Calculated properties

PET-OMat-S (machine-learned potential) run on ZrNiSi2 (P4/mmm) finished: average volume per atom = 14.6 Å³ per atom
rVV10 run on hexagonal magnesium sulfide MgS (P6_3mc) finished: average volume per atom = 23.0 Å³ per atom [experimental value: MgS (Fm-3m): volume 17.61 Å³/atom (diffraction)]